PBE predicts that Nb at the Mo position in WMoO6 (space group P4mm) (1 in every 4 substituted) has a ΔE_sub of -0.82 eV.

PBEsol predicts that PdPb4 (space group Ccce) (remark: doubtful) has a density of states within about 0.2 eV of the Fermi energy of 0.505 states/eV per atom.

As measured, MgSiO3 (R-3) has a C44 of 106 GPa (ilmenite structure, 298 K), a Poisson's ratio of 0.24 (akimotoite), a longitudinal speed of sound of 10.01 km/s (Brillouin scattering), a transverse speed of sound of 5.9 km/s (ilmenite, 298 K, isotropic aggregate (VRH)) and a Debye temperature of 943 K (ilmenite, from elastic constants, from room-temperature mean sound velocity). PBE predicts that akimotoite (MgSiO3) (space group R-3) has a single-crystal elastic constant C44 of 93.93 GPa, a VRH Poisson's ratio of 0.242, a longitudinal acoustic velocity (polycrystalline average) of 9.736 km s⁻¹, a shear sound speed (polycrystalline) of 5.683 km s⁻¹ and a θD from elastic constants of 900.7 K.

SevenNet-l3i5 (machine-learned potential) predicts that YLuSi2O7 (space group C2) has a formation energy per atom of -3.25 eV/atom.

HSE06@PBE gives a neutral Te vacancy in Mg3SSeTe (space group P3m1) (54-atom supercell) a computed widest DOS gap near the Fermi level EF of 2.150 eV and a computed electronic gap between occupied and empty levels of 2.150 eV.

PBE predicts that the (10-10) facet of HfZr (space group R-3m) (6.3-Å-thick slab) has a density of states within about 0.2 eV of the Fermi energy of 1.274 states/eV per atom.

PBEsol gives the (0001) facet of hexagonal diamond Sn (H-terminated 15.2 Å slab) a CBM depth below vacuum of 4.39 eV.

SevenNet-0 (machine-learned potential) predicts that Sb substituting for Ge in a sheet of GeCrTe3 (1 in 6) has a ΔE_sub of 0.18 eV.

optB86b-vdW predicts that a neutral F interstitial in Ge (space group R-3m) (under +2% of biaxial strain in the (111) plane, 32-atom cell, from the pure elements) (remark: doubtful: it includes the strain energy of another functional's geometry) has an E_form of -2.21 eV.

LDA predicts that the (111) facet of fcc Sc (5.4-Å-thick slab) has a surface energy per unit area of 1.43 J/m2.

PBE+D3(BJ) gives HfMoS4 (space group P-6m2) a density of states within about 0.4 eV of the Fermi energy of 0.153 states/eV per atom.

MEAM (force field) gives the (110) facet of MnFe2Ni3 (space group Pmmm) (4.0-Å-thick slab) a surface energy per unit area of 1.82 J/m2.

rev-vdW-DF2 predicts that Sb3Ga3P2As4 (space group Cm) has a formation energy per atom of -0.06 eV/atom.

PET-OMat-S (machine-learned potential) gives a neutral Au vacancy (next to 9 Au and 3 Sn) in zeta′-Au5Sn (24-atom cell, Au-rich growth conditions) an E_form of 0.17 eV.

PBEsol predicts that the (110) facet of Pb2SSe (space group P4/mmm) (9.0-Å-thick slab) has a nearest-neighbor distance averaged over all atoms of 2.909 Å, a film thickness measured between the outermost atomic centers of 5.995 Å and a shortest interatomic distance d_min of 2.823 Å.

HSE06 gives the (11-20) facet of Na3I2Br (space group P-6m2) (6.5-Å-thick slab) a computed minimum direct energy gap of 4.517 eV.

PBE predicts that Ga6AsP2Sb3 (space group P31m) has a cell volume per atom of 25.8 Å³ per atom.

PBEsol gives Al5InP2As3Sb (space group Cm) an electron effective mass of 0.32 m₀.

PET-OMat-S (machine-learned potential) predicts that the (100) surface of LaRh2As2 (space group P4/nmm) (4.3 Å film) has a surface energy per unit area of 0.91 J/m2.

PBE predicts that Mg6Zn6S5ClSe6 (space group Cm) (dopants on mutually distant sites) has a minimum distance between the two chlorine atoms of 6.664 Å.

r2SCAN predicts that the (001) facet of Co2GeSi (space group P21) (9.0-Å-thick slab) (remark: doubtful: it includes the strain energy of another functional's geometry) has a surface energy per unit area of 2.01 J/m2.

PBEsol predicts that the (11-20) facet of MoRh (space group P-6m2) (4.1-Å-thick slab) has a nearest-neighbor distance averaged over all atoms of 2.531 Å, a film thickness measured between the outermost atomic centers of 2.590 Å and a shortest interatomic distance d_min of 2.429 Å.

PBEsol gives Ir2ZnSi2 (space group P-3m1) (remark: doubtful: it includes the strain energy of another functional's geometry) a formation energy per atom of -0.43 eV/atom.

PBE+D3(BJ) predicts that a free-standing 2D crystal of Sc2Sb2S3Te3 (space group Cm) (2 monolayers) has a nearest-neighbor distance averaged over all atoms of 2.692 Å, a separation of the outermost nuclei along the surface normal of 16.57 Å and an average layer spacing d_avg of 9.597 Å.